DFT results

## WSnO4 (space group P4/mmm), under biaxial strain of -1.2% in the (110) plane
PET-OMAD-S (machine-learned potential) results
energy relative to the unstrained structure: 5.000 meV atom⁻¹
mean biaxial stress (tension positive): -6.489 GPa

## La2ScTiO6 (space group P4/mmm)
PBE results
ρ: 5.971 g cm⁻³
nearest-neighbor distance averaged over all atoms: 2.156 Å
unit-cell edge length a: 4.021 Å
lattice constant c: 8.025 Å
avg. NN distance at the Ti site (6 neighbors): 1.990 Å

## YAl7N8 (space group P4/mmm), at 3 GPa
PBEsol results
unit-cell edge length a: 3.001 Å
lattice constant c: 16.37 Å
ρ: 4.390 g cm⁻³
nearest-neighbor distance averaged over all atoms: 1.976 Å
smallest first-neighbour distance of aluminum: 1.949 Å
longest Al bond length in the first coordination shell: 2.307 Å

## 3C-SiC (space group F-43m), under biaxial strain of +0.5% in the (001) plane
GW (G0W0@LDA) results
calculated bandgap energy: 2.20 eV
experimental value: unstrained SiC (F-43m): band gap = 2.3 eV

## LaLuAl2O6 (space group I-42m)
PBEsol results
volume per atom: 10.3 Å³/atom

## 2H-BaMnO3 (space group P63/mmc), +2% biaxial strain in the (10-10) plane
PBEsol results
remark: not the ground state
lattice constant c: 4.949 Å
ρ: 5.736 g cm⁻³
nearest-neighbor distance averaged over all atoms: 2.092 Å
smallest first-neighbour distance of manganese: 1.909 Å
longest Mn bond length in the first coordination shell: 1.912 Å
strain perpendicular to the (10-10) plane: -1.060 %
experimental value: unstrained BaMnO3 (P63/mmc): a = 5.7, c = 4.816 Å (295 K, powder X-ray diffraction); unstrained BaMnO3 (β, hexagonal, P63/mmc): density = 6.07 g/cm³ (pycnometry)

## Mo3Sb2 (space group R-3m)
r2SCAN results
average DOS within approximately ±0.2 eV of the Fermi level: 0.659 states/eV per atom

## TiSi3O8 (space group P-4m2), -1% uniaxial strain along [001]
PBEsol+D3(BJ)-ATM results
remark: doubtful
me*: 2.31 mₑ

## V2S5 (space group P2/m), at 1.5 GPa
LDA results
average DOS within approximately ±0.2 eV of the Fermi level: 0.598 states/eV per atom
degree of spin polarisation around EF: 17.40 %
largest local spin magnetic moment μ_spin: 0.471 μB

## VAl2Sn3 (space group C2221)
PBE results
formation energy from the elements: 0.14 eV atom⁻¹

## cubic GaN, +1.5% biaxial strain in (001), no Poisson relaxation
PBE results
remark: without LO-TO splitting
ω_max(Γ): 495 1/cm
experimental value: unstrained GaN (F-43m): highest zone-centre phonon = 552 cm⁻¹

## Zr3GeO8 (space group Pmm2)
rigid-ion Morse (force field) results
remark: doubtful: it relaxed to a cell whose proportions differ from the given one's by over 8%; without LO-TO splitting
ω_max(Γ): 1085 1/cm

## Cs2SrGeI6 (space group P4/mmm), at 1.5 GPa
PET-OMat-S (machine-learned potential) results
volume per atom: 45.2 Å³/atom

## ilmenite NaSbO3
LDA results
calculated bandgap energy: 2.73 eV
experimental value: band gap = 3.6 eV (ilmenite)

## ordered In0.5Ga0.5Sb (space group P3m1)
r2SCAN+rVV10 results
lowest zone-centre optic mode frequency (negative when imaginary): 29.41 1/cm

## scheelite-type NaO4I (space group I41/a)
PBE results
static dielectric constant ε0: 9.3
experimental value: static permittivity = 6.3 (scheelite structure, polycrystal, 298 K)

## Fe2CoNi (space group Cm), at 2.5 GPa
PBE results
total magnetic moment per atom: 1.84 μB per atom

## TaPO (space group C2/m)
PBE results
average DOS within approximately ±0.4 eV of the Fermi level: 0.325 states/eV per atom

## LiMgNiF6 (space group P-31c)
PBE+U results
formation energy from the elements: -2.85 eV atom⁻¹

## InSb (space group F-43m), keeping the GaSb lattice
PET-OMat-S+D3(BJ) (machine-learned potential) results
G_VRH: 6.12 GPa
E_VRH: 18.01 GPa
elastic stiffness constant C11: 106.7 GPa
elastic stiffness constant C12: 103.0 GPa
elastic stiffness constant C44: 12.92 GPa
Poisson's ratio (Voigt–Reuss–Hill average): 0.471
experimental value: unstrained InSb (F-43m): shear modulus = 23 GPa (isotropic average), Poisson's ratio = 0.298 (isotropic average of measured elastic constants); unstrained InSb (ZnS type, F-43m): C11 = 67.2 GPa (single crystal, adiabatic); unstrained InSb (cubic, F-43m): C44 = 30.2 GPa (single crystal, 298 K); unstrained InSb (zincblende, F-43m): Young's modulus = 61.9 GPa (isotropic polycrystal average), C12 = 35.8 GPa

## HfTaTiO6 (space group Imm2)
MACE-MPA-0 (machine-learned potential) results
formation energy from the elements: -3.12 eV atom⁻¹

## B5N2As3 (space group Imm2), at 16 GPa
GFN1-xTB (tight binding) results
volume per atom: 9.4 Å³/atom

## ordered In0.5Ga0.5P0.5As0.5 (space group P3m1), under biaxial strain of -2.4% in the (0001) plane
r2SCAN results
volume per atom: 23.3 Å³/atom

## K2Co3ZrF12 (space group R-3m)
PBE+U results
largest local spin magnetic moment μ_spin: 2.790 μB

## LiZn3 (space group P63/mmc)
PBE results
volume per atom: 14.4 Å³/atom

## CsBa2PI2 (space group P-6m2)
LDA results
elastic stiffness constant C33: 49.53 GPa
elastic stiffness constant C44: 16.36 GPa
Poisson's ratio (Voigt–Reuss–Hill average): 0.295
longitudinal wave velocity of the polycrystalline aggregate: 2.978 km s⁻¹
shear sound speed (polycrystalline): 1.606 km s⁻¹
Debye temperature from elastic constants: 155.4 K

## Ti2Zr3Al (space group R32)
PBEsol results
volume per atom: 19.4 Å³/atom

## RbCs3BrICl2 (space group P4/mmm)
PET-OMat-S (machine-learned potential) results
elastic stiffness constant C44: 3.43 GPa

## GaBAsSb (space group R3m), at 1 GPa
PBEsol results
average DOS within approximately ±0.2 eV of the Fermi level: 0.342 states/eV per atom

## NiAs-type NiBi (space group P63/mmc), -2% uniaxial strain along [0001]
PET-OMAD-S (machine-learned potential) results
remark: without LO-TO splitting
ω_max(Γ): 232 1/cm

## LaMn2Ge2 (space group I4/mmm), under biaxial strain of -4.5% in the (001) plane
PBEsol results
calculated bandgap energy: 0.00 eV

## In5GaN6 (space group Pmm2)
GFN1-xTB (tight binding) results
G_VRH: 33.67 GPa
E_VRH: 88.57 GPa
Poisson's ratio (Voigt–Reuss–Hill average): 0.315
hardness (Vickers, empirical estimate): 5.084 GPa
longitudinal wave velocity of the polycrystalline aggregate: 4.520 km s⁻¹
shear sound speed (polycrystalline): 2.348 km s⁻¹